Simulation summary

compound & space group & system & functional & result & observed \\
\hline
Hf$_6$MoN$_4$Zr & Imm2 & - & PBE & ρ 12.03 g/cm^3; ⟨d$_{NN}$⟩ 2.195 Å; a-axis length 6.456 Å; b lattice parameter 7.550 Å; unit-cell edge length c 7.444 Å; mean bond length at the Zr site for 3-fold coordination 2.242 Å & - \\
Au(311) slab & - & 13.8 Å film & PBE & surface formation energy 0.86 J/m^2 & Au (Fm-3m): mean surface energy 1.41 J/m² (near melting point) \\
Ag$_2$GaInTe$_4$ & I-4 & - & PBEsol & computed energy gap 0.19 eV & AgGa0.5In0.5Te2 (alloy, I-42d): band gap 1.12 eV (film, 295 K, optical absorption edge) \\
Bi$_2$GeSb$_2$Te$_7$ & P3m1 & neutral Sb-on-Bi antisite defect (site 2 of 2), 36-atom cell, from the pure elements & rev-vdW-DF2 & ΔE$_f$ 0.23 eV & - \\